formula & symmetry & case & theory & result & experimental value \\
\hline
(0 2 1) InHf3N surface & Cmcm, orthorhombic & - & r²SCAN & surface energy per unit area 2.02 J/m^2 & - \\
Sn4TiZr3O12 & Pm, monoclinic & - & r2SCANh & calculated fundamental gap including spin–orbit effects 3.30 eV; mass per unit volume 5.83 g/cc; formation energy with respect to competing phases 157 meV per atom & - \\
Ti3Sr2O8 & Cmmm, orthorhombic & - & r²SCAN & magnetic moment per atom 0.00 μB/atom & - \\
Co3MnGe2 & P-3m1, trigonal & - & r²SCAN & mass per unit volume 8.91 g/cc; formation energy with respect to competing phases 30 meV per atom; crystal binding energy relative to isolated atoms 4.37 eV per atom; density of states at the Fermi energy 0.28 per eV per atom & - \\
BeCN2 & I-4m2, tetragonal & - & r²SCAN & elastic shear modulus 39 GPa; elastic modulus 107 GPa & - \\
Ta6Si5 & Ibam, orthorhombic & - & r²SCAN & mass per unit volume 11.97 g/cc; formation energy with respect to competing phases 91 meV per atom; crystal binding energy relative to isolated atoms 6.98 eV per atom; density of states at the Fermi energy 0.44 per eV per atom & - \\
FeMo4B3 & I4/mcm, tetragonal & - & r²SCAN & elastic shear modulus 162 GPa; elastic modulus 411 GPa & - \\
ScYS3 & Pnma, orthorhombic & - & r²SCAN & ΔEf -2.30 eV per atom & - \\
Bi2Pd2Sr & P21/m, monoclinic & - & r2SCAN+rVV10, from the Fermi surface & average plasma frequency 3.95 eV & - \\
In2Rh3S2 & R-3m, rhombohedral & - & isotropic Eliashberg theory in r2SCAN & isotropic Eliashberg Tc (r2SCAN, SOC-corrected where applicable) 0.5 K & - \\
wurtzite GaN & P63mc & - & G₀W₀@r2SCAN & offset of the lowest direct bandgap above the fundamental bandgap in one-shot GW before excitonic corrections 0.00 eV & - \\
Ac4P3S & Cmmm & - & r²SCAN & atomic volume 30.6 Å3/atom & - \\
MgCu2SiTe4 & I-42m, tetragonal & - & MPB, on r2SCAN+rVV10 with the gap of HSE06 & minimum center-to-center spacing of two waveguides at a wavelength of 1310 nm 1025 nm & - \\
α-Zr & P63/mmc & - & r2SCAN, with independent particles & extinction coefficient k of the film at 193 nm 2.12; optical constant n of the film at a wavelength of 193 nm 0.70; thickness for OD 3 at 193 nm 55 nm & - \\
Sc4Mg3Cu & P4/mmm & - & r²SCAN & intermediate-to-maximum principal plasma frequency ratio 1; solar absorptance of a flat surface 39 %; −Re(ε)/Im(ε) at a wavelength of 1550 nm 0.31; R at 1550 nm 71 %; reflectance contrast between polarisations at 1550 nm 5 points & - \\
rhombohedral GeTe & - & - & r2SCAN+rVV10 & bulk elastic modulus 37 GPa & bulk modulus = 36.7 GPa (resonant ultrasound spectroscopy at room temperature) \\
Sr2GdIrO6 & C2/m & - & HSE & calculated Eg^dir 0.96 eV & - \\
pyrochlore Ti2La2O7 & - & - & HSE & atomic volume 12.8 Å3/atom & Ti2La2O7 (P21): volume = 12.65 Å³/atom (diffraction) \\
DyPaO4 & I41/amd & - & r²SCAN & atomic volume 12.8 Å3/atom & - \\
stannite ZnCu2SiTe4 & I-42m, tetragonal & - & r²SCAN & r2SCAN high-frequency relative permittivity 11.11 & - \\
Ga3CuAs2Te2 & P-4m2, tetragonal & - & r2SCAN+rVV10 & lattice contribution to the thermal conductivity along a at room temperature (Boltzmann transport, r2SCAN functional) 15.66 W m⁻¹ K⁻¹; BTE-calculated b-direction phonon thermal conductivity κph at room temperature in r2SCAN 15.66 W m⁻¹ K⁻¹; phonon thermal conductivity along the c axis at room temperature from r2SCAN Boltzmann transport calculations 9.88 W m⁻¹ K⁻¹; κ-weighted median phonon MFP (r2SCAN, BTE, 300 K) 95.5 nm; average LTC at room temperature excluding isotope scattering, from r2SCAN Boltzmann transport calculations 14.10 W m⁻¹ K⁻¹; Γ_4ph/Γ_total of heat-carrying phonons (r2SCAN+vdW, 300 K) 12.3 % & - \\
Rb2Te3 & Pnma, orthorhombic & - & r2SCAN+rVV10 & calculated energy gap 0.91 eV & - \\
(1 1 1) Ti8ON3 surface & P2/m, monoclinic & - & r²SCAN & surface energy per unit area 2.44 J/m^2 & - \\
ordered Cd0.8Zn0.2Te & R3m, rhombohedral & - & AMSET without the carriers' screening of phonons (r2SCAN's bands fitted to HSE06's, with spin-orbit coupling) & AMSET-calculated mobility at 600 K for an electron concentration of 10¹⁹ cm⁻³ 144 cm² V⁻¹ s⁻¹ & - \\
Ta4BeAl & P4/mcc & (211) surface & r²SCAN & surface energy per unit area 2.85 J/m^2 & - \\
Hg2La & P6/mmm, hexagonal & - & PBEsol with the coupling to phonons & Sommerfeld coefficient 8.75 mJ/(mol K²) & - \\
half-Heusler RhScTe & - & temperature: 600, carriers: electrons, doping: 19 & r2SCAN's bands with HSE06's correction to the gap (with spin-orbit coupling) & calculated fundamental gap including spin–orbit effects 0.93 eV & - \\
Sn7Ni3 & Im-3m, cubic & - & r²SCAN & bulk resistivity at room temperature 63.4 uOhm cm & - \\
Zn3Rh2Y & P6/mmm, hexagonal & - & r²SCAN & atomic volume 16.5 Å3/atom & - \\
V3B2 & P4/mbm, tetragonal & - & r²SCAN & atomic volume 9.8 Å3/atom & volume = 10.02 Å³/atom (diffraction) \\
ZnPdSc & Cmcm, orthorhombic & - & first-order quasi-harmonic phonons in HSE06 (with r2SCAN's k-mesh correction) & HSE06 volume at room temperature including vibrational effects 17.52 Å3/atom; fraction of the positive contribution to thermal expansion canceled by modes with negative Grüneisen parameters at room temperature (HSE06) 1 % & - \\
distorted trirutile Ta2CrO6 & - & - & r2SCAN+U & mass per unit volume 8.10 g/cc; formation energy with respect to competing phases 22 meV per atom & - \\